Compound; Space group; Case; Method; Remark; V/N [Å3/atom]; experimental value
ScTe; Fm-3m; -; PET-OMat-S (machine-learned potential); -; 25.6; ScTe (P63/mmc): volume 24.71 Å³/atom (293 K, diffraction)
MoMnZnAl9; P-6m2; -; MACE-MPA-0 (machine-learned potential); -; 16.0; -
Al2GaPAs2; Imm2; -; DFT-PBEsol; -; 22.0; -
Sr2TiRuO6; P4/mmm; -; DFT-PBE; -; 12.2; -
V2STe2; P3m1; -3.6% (0001) biaxial strain; DFT-PBE; -; 21.0; -
TaHf2VC2; Cm; -; DFT-PBE; -; 14.5; -
C; Fd-3m; -; rev-vdW-DF2; -; 5.7; volume 5.67 Å³/atom (323 K, diffraction)
KFe2As2; I4/mmm; -; DFT-PBE; -; 19.9; -
WMoS4; R3m; -1.5% [1-100] uniaxial strain; GFN1-xTB (tight binding); doubtful: it relaxed to a cell whose proportions differ from the given one's by over 8%; 17.0; -
TiSn3Se8; P-3m1; -2% [1-100] uniaxial strain; MACE-MPA-0+D3(BJ) (machine-learned potential); -; 24.5; -
Mo2GeSi3; Aem2; -; DFT (LDA); -; 13.4; -
LiAg2Al2; P4/nmm; -; SevenNet-l3i5 (machine-learned potential); -; 19.4; -